Computed values

We ran revPBE on Pb5Ge3O11 in P3 and found that its stiffness matrix element C33 is 48.2 GPa, its stiffness matrix element C44 is 14.1 GPa and its stiffness matrix element C66 is 16.6 GPa. Experimentally, Pb5Ge3O11 (P3) has a C33 of 93 GPa (298 K, ultrasonic pulse superposition), a C44 of 22.3 GPa (298 K, ultrasonic) and a C66 of 21.1 GPa (298 K, ultrasonic). When ilmenite iron(II) titanate is calculated with HSE06, the stiffness matrix element C33 is 255 GPa, the stiffness matrix element C44 is 51.7 GPa and the stiffness matrix element C66 is 76.8 GPa. We ran optB86b-vdW on CsCl-type ammonium chloride in P-43m and found that its stiffness matrix element C33 is 47.8 GPa, its stiffness matrix element C44 is 15.2 GPa and its stiffness matrix element C66 is 15.2 GPa. We ran LAK on scandium aluminate perovskite and found that its stiffness matrix element C33 is 416 GPa, its stiffness matrix element C44 is 130 GPa and its stiffness matrix element C66 is 167 GPa.